First-principles data

* Hf1 S4 V1 (P2/m), 2D sheet, 2 layers thick: LDA (VWN) density of states within about 0.2 eV of the Fermi energy 0.555 states/eV per atom, DOS spin polarization near EF 63.44 %, max. atomic spin moment ms 0.829 μB
* diamond cubic Si (Fd-3m), P substituting for Si, 3.12% P: GFN1-xTB (tight binding) theoretical widest band gap in the vicinity of the Fermi level 0.477 eV, theoretical ε(lowest unoccupied) − ε(highest occupied) 0.000 eV [experiment: undoped Si (crystalline, Fd-3m): band gap 1.1 eV]
* AcH₂ (actinium dihydride) (Fm-3m), (111) surface plane, 13.5 Å thick layer: r²SCAN density of states within about 0.2 eV of the Fermi energy 0.304 states/eV per atom
* CuPt-ordered In₀.₅Ga₀.₅Sb (R3m), (11-20) surface plane, 8.9 Å thick layer: PBEsol avg. NN distance rNN 2.689 Å, slab thickness between the outermost nuclei 7.648 Å, min. internuclear distance 2.638 Å
* ordered Al₁.₅Ga₀.₅O₃ (Cm), Zn substitutional on Ga, 1-in-4 replacement: PBE unit-cell parameter a 12.12 Å, lattice parameter b 2.986 Å, c-axis lattice parameter 5.734 Å, average distance from the dopant site to its 6 nearest neighbors 2.090 Å, relative change in mean atomic volume 0.589 %
* HgZn3S4 (P3m1), (11-20) surface, 7.7 Å film: HSE06@PBE theoretical band gap 2.9 eV
* HfTiSi4 (Amm2), (010) surface, 5.4 Å film: PET-OMAD-S (machine-learned potential) surface energy σ 2.1 J/m2
* ordered Si₀.₅Ge₀.₅O₂ (Cmmm), (100) surface plane, 12.3 Å thick layer: PBE avg. NN distance rNN 1.783 Å, slab thickness between the outermost nuclei 11.86 Å, min. internuclear distance 1.699 Å
* CaIn₂O₄ (calcium indate) (Fd-3m): PBEsol unit-cell parameter a 9.278 Å
* Fe1 Ni1 (Pmmn), (100) surface plane, 5.0 Å thick layer: LDA E_vac − EF 4.1 eV
* Cd4 Hg1 Mg1 S5 Se1 (Cm): PBEsol ΔHf -0.7 eV atom⁻¹
* GdAlO₃ (gadolinium aluminate) (C2/m): PBEsol ρ_calc 5.984 g/cm³, avg. NN distance rNN 1.919 Å, unit-cell parameter a 12.69 Å, lattice parameter b 3.599 Å, c-axis lattice parameter 5.648 Å, β angle of the conventional unit cell 92.58 deg [experiment: GdAlO3 (perovskite, Pnma): density 7.44 g/cm³ (from unit-cell volume)]
* CdZn5S3Se3 (P3m1): HSE06 theoretical widest band gap in the vicinity of the Fermi level 1.894 eV, theoretical ε(lowest unoccupied) − ε(highest occupied) 1.894 eV
* Zr5Al2C3 (C2/m), P substituting for C (site 2 of 2), 1 in 9: r²SCAN (remark: doubtful: it includes the strain energy of another functional's geometry) ΔE_sub 0.0 eV
* C2 Hf1 Si1 (Cm), Sc substitutional on Hf (site 4 of 5), doped with 10% scandium: PBE unit-cell parameter a 27.28 Å, lattice parameter b 3.337 Å, c-axis lattice parameter 5.838 Å, average distance from the dopant site to its 4 nearest neighbors 2.157 Å, relative change in mean atomic volume -0.195 %
* Ge2 Hf1 Si2 Ti1 (F222), Sc substitutional on Hf, doped with 25% scandium: r²SCAN unit-cell parameter a 5.025 Å, lattice parameter b 8.626 Å, c-axis lattice parameter 8.833 Å, average distance from the dopant site to its 10 nearest neighbors 2.800 Å, relative change in mean atomic volume 0.300 %
* InS (indium monosulfide) (P-6m2), 2D sheet, 2 layers thick: PBE+D3(BJ) CBM depth below vacuum 4.7 eV
* Cd1 Mg2 O4 Zn1 (R-3m), (11-20) surface plane, 6.1 Å thick layer: PBE+D3(BJ) ionization energy 4.8 eV
* ordered Mg₀.₅Cd₀.₅O (P3m1): PBEsol average electron effective mass 0.19 mₑ
* Al1 Cd1 Ga1 S4 (P2), Bi substitutional on Cd (site 2 of 2), 1-in-4 replacement: PW91 (remark: doubtful: it includes the strain energy of another functional's geometry) ΔE_sub 2.4 eV
* Sb₂S₃ (antimony trisulfide) (R-3m), 2D sheet, 1 ML: r2SCAN+D4 CBM depth below vacuum 5.0 eV
* HfTiN (Cmmm), (010) surface, 14.9 Å film: PBEsol E_vac − EF 3.6 eV
* C15 CaAl₂ (Fd-3m), Ga substitutional on Al, 1-in-16 replacement: RPBE+D3 ΔE_sub -0.2 eV
* fcc nickel, (001) surface plane, 5.3 Å thick layer: LDA E_vac − EF 5.0 eV [experiment: work function 5.22 eV ((001) face)]
* In4P3Sb (P-43m), neutral In vacancy, 32-atom cell: PBE0 total spin moment ms of the cell 1 μB, max. atomic spin moment ms 0.060 μB
* NiCu2 (I4/mmm), (001) surface, 15.8 Å film: PBEsol (remark: doubtful) density of states within about 0.2 eV of the Fermi energy 0.679 states/eV per atom
* Ge1 Mo1 O4 (Cmmm), (010) surface plane, 6.7 Å thick layer: PBE (remark: not the ground state) magnetization M 0.3 Bohr magnetons per atom
* Ge8 Ni1 Ti1 W2 (Pm): vdW-DF ΔHf 0.1 eV atom⁻¹
* hexagonal zinc telluride (P6₃mc): PBE0 theoretical widest band gap in the vicinity of the Fermi level 3.124 eV, theoretical ε(lowest unoccupied) − ε(highest occupied) 3.124 eV [experiment: ZnTe (P63mc): band gap 2.3 eV (nanostructure, micro-photoluminescence of single nanowires at room temperature)]
* Fe6 Pd1 Pt1 (P4/mmm), Ru substitutional on Fe (next to 8 Fe and 4 Pt), doped with 4.17% ruthenium: PBEsol unit-cell parameter a 3.688 Å, c-axis lattice parameter 7.293 Å, average distance from the dopant site to its 12 nearest neighbors 2.597 Å, relative change in mean atomic volume 0.171 %
* B1 zinc oxide, (110) surface plane, 9.1 Å thick layer: r²SCAN CBM depth below vacuum 4.8 eV [experiment: ZnO (P63mc): electron affinity 4.2 eV]
* LiNbO3-type lithium tantalate, Hg substitutional on Li, 1-in-8 replacement: PBEsol unit-cell parameter a 5.259 Å, c-axis lattice parameter 13.79 Å, average distance from the dopant site to its 6 nearest neighbors 2.552 Å, relative change in mean atomic volume 4.603 %